ZrTiSi4 (F222) was studied in DFT (PBEsol), where its volume equals 15 Å³ per atom.
Within DFT (LDA), GeSb2SeTe3 (R3m) is found to have a volume of 28 Å³ per atom.
Within PET-OMat-S (machine-learned potential), C14 Be2Fe (P6_3/mmc) is found to have a volume of 9 Å³ per atom. When it is measured, the volume is 8.84 Å³/atom (diffraction).
Li2Au5 (C2/m) was studied in DFT (PBEsol), where its volume equals 16 Å³ per atom.
Within PBE+D3(BJ), Se (C2) is found to have a volume of 24 Å³ per atom. As measured, Se (P21/c) has a volume of 28.47 Å³/atom (173 K, diffraction).
beta-tridymite SiO2 (P63/mmc) was studied in SevenNet-l3i5 (machine-learned potential), where its volume equals 17 Å³ per atom. In experiments on it, the volume is 15.23 Å³/atom (diffraction).
Within DFT (PBEsol), wurtzite AlP (P6_3mc) is found to have a volume of 21 Å³ per atom.
Within DFT (PBEsol), Sc2AlIn3N6 (P2/m) is found to have a volume of 11 Å³ per atom.
Within Stillinger-Weber (force field), HgZnSe2 (P3m1) is found to have a volume of 25 Å³ per atom.
MgCdGe2P4 (I-4) was studied in DFT (r2SCAN), where its volume equals 22 Å³ per atom.
Within optB88-vdW, Ga5N2PSb2 (Cm) is found to have a volume of 20 Å³ per atom.
Within DFT (r2SCAN), monoclinic Ga2O3 is found to have a volume of 11 Å³ per atom. When it is measured, the volume is 10.44 Å³/atom (273 K, diffraction).
Within rSCAN, zinc-blende AlAs (F-43m) is found to have a volume of 23 Å³ per atom. In experiments on it, the volume is 22.67 Å³/atom (diffraction).
Within SevenNet-0 (machine-learned potential), In2GaAl3P3N3 (Cm) is found to have a volume of 17 Å³ per atom.
Mg3CdO4 (Pm-3m) was studied in PBE+D3(BJ), where its volume equals 11 Å³ per atom.
BiAsO4 (I4_1/a) was studied in SevenNet-0 (machine-learned potential), where its volume equals 13 Å³ per atom. As measured, it has a volume of 12.58 Å³/atom (diffraction).
Within DFT (PBEsol), Al2InGaAs2Sb2 (Pmm2) is found to have a volume of 27 Å³ per atom.
Within revTPSS, AlIn3P2AsSb (Pm) is found to have a volume of 27 Å³ per atom.
Within DFT (LDA), Hg3ZnSe2Te2 (Pm) is found to have a volume of 29 Å³ per atom.
Within r²SCAN+D3(BJ)-ATM, Ga2PSb (I-42d) is found to have a volume of 24 Å³ per atom.
Ag2BrI (P4mm) was studied in PBE+D3(BJ), where its volume equals 28 Å³ per atom.
Fe3Pd (Cmmm) was studied in DFT (PBE), where its volume equals 13 Å³ per atom. As measured, Fe3Pd (Pm-3m) has a volume of 13.91 Å³/atom (diffraction).
Within MEAM (force field), CoPd (R-3m) is found to have a volume of 13 Å³ per atom.
Within DFT (PBEsol), Pb2TeS (P4/mmm) is found to have a volume of 30 Å³ per atom.